In experiments on Li2IrO3 (C2/m), the ordered moment is 0.4 μB (for Ir, 5.9 K, neutron powder diffraction). alpha-Li2IrO3 [C2/m] was studied in MS2, where its local spin moment on Ir equals 0.00 μ_B.